AgAlS2 in P3m1, +0.5% uniaxial strain along [11-20] / PET-OMat-S (machine-learned potential) (remark: doubtful: this method may have relaxed the cell to another structure than the given one) / E_strained − E_unstrained: -1.904 meV per atom / tension-positive uniaxial stress: 0.315 GPa
Ba2LiAuIn4 in Amm2 / PET-OMat-S (machine-learned potential) / lowest zone-center optical phonon frequency (negative if imaginary): 45.69 cm-1
V2Pt6B in Fm-3m / MACE-MPA-0 (machine-learned potential) / incompressibility: 211 GPa
ramsdellite titania / SCAN0 / calculated E_g^dir: 5.338 eV [lab value: TiO2 (anatase, I41/amd): smallest direct gap 3.98 eV (experiment quoted from earlier work)]
Ag2AuGaF6 in C2/m / HLE17 / average electron effective mass: 0.87 m0
NbWCr4 in Pmma / DFT-PBEsol / volume: 13 Å³/atom
HfTaAg in P4/nmm / PET-OMAD-S (machine-learned potential) / lowest zone-center optical phonon frequency (negative if imaginary): 70.12 cm-1
Pb3SnSe2Te2 in P4/mmm, -0.75% uniaxial strain along [110] / PET-OMat-S (machine-learned potential) / volume: 32 Å³/atom
ordered In0.25Ga0.5Al0.25As in I-4 / DFT-r2SCAN / formation energy per atom: -0.5 eV per atom
Ca3Nb2O8 in R-3m / DFT-PBEsol (remark: doubtful) / hole effective mass (harmonic mean over directions): 1.849 m0
C8H6I4 in P-1 / PET-OMAD-S+D3(BJ) (machine-learned potential) (remark: without LO-TO splitting) / highest phonon wavenumber at q = 0 (without LO–TO splitting): 3064 cm-1
In2CS in P-4m2 / RPA@r²SCAN / formation energy per atom: 0.0 eV per atom
CoAu3In4 in P-3m1 / PET-OMat-S (machine-learned potential) / single-crystal elastic constant C44: 25.45 GPa / Hill-averaged Poisson ratio: 0.396 / longitudinal wave speed c_L in a polycrystal: 3.100 km/s / S-wave velocity of the polycrystalline material: 1.286 km/s / Debye temperature from elastic constants: 154.9 K
C13H6F3I2N in P212121 / rVV10 / calculated E_g^dir: 2.099 eV
CsIrS2 in P63/mmc / DFT-PBEsol / volume: 22 Å³/atom
K2LiMoO3F3 in R3 / DFT-HSE06 / formation energy per atom: -2.5 eV per atom
fergusonite lanthanum orthoniobate in C2/c / DFT-r2SCAN / calculated band gap: 4.3 eV [lab value: band gap 4.35 eV (monoclinic fergusonite, powder, UV-vis diffuse reflectance)]
SrHgAs in P-6m2 / DFT-PBEsol (remark: without LO-TO splitting) / highest phonon wavenumber at q = 0 (without LO–TO splitting): 157 cm-1
ordered CsRbAgP0.5As0.5 in Pm / RS-DDH / calculated band gap: 1.9 eV
C7H3ClN2O2 in P-1 / r²SCAN+rVV10 (remark: doubtful) / average electron effective mass: 7.39 m0
BaNbO3 in P63/mmc / DFT-PBEsol / formation energy per atom: -3.0 eV per atom
Ti2ZrSe2Te4 in P3m1, +1.6% isotropic strain within the (0001) plane / r²SCAN+rVV10 / ε_⊥ (normal to the (0001) plane): -1.010 %
LiAgCrO4 in I-4 / GW (G₀W₀@HSE06) / photon energy at which the absorption coefficient reaches 10 μm⁻¹: 4.726 eV / reflectance at 589 nm: 10.90 % / 589 nm refractive index: 1.986 / optical constant k at λ = 589 nm: 0.000 / 193 nm refractive index: 1.994 / optical constant k at λ = 193 nm: 0.456
monoclinic manganese metagermanate, AFM, alternating (001) planes / DFT-r2SCAN / volume: 12 Å³/atom [lab value: MnGeO3 (Pbca): volume 12.20 Å³/atom (diffraction)]
mixed-valence perovskite CsAuBr3 / HSE06@PBE / calculated band gap: 1.1 eV [lab value: band gap 1.6 eV]
KCN (potassium cyanide) in R3m, pressure: 10 GPa / DFT-PBEsol (remark: doubtful) / hole effective mass (harmonic mean over directions): 2.840 m0
C13H6Se12 in P-1 / TM / calculated E_g^dir: 0.803 eV
MnMoAs2 in Pmn21, spins up-up-down-down / DFT-HSE06 / highest spin moment of any atom: 3.668 μ_B
Ti6CoCu in I4/mmm / EAM (force field) / incompressibility: 115 GPa
Na2ScTiS4 in P2/m / DFT-PBEsol / net magnetic moment μ: 0.1 μ_B/atom
LaCr7O12 in Im-3 / DFT-PBEsol / volume: 10 Å³/atom
C10H12P2O4 in P-1 / DFT (LDA) / calculated band gap: 3.5 eV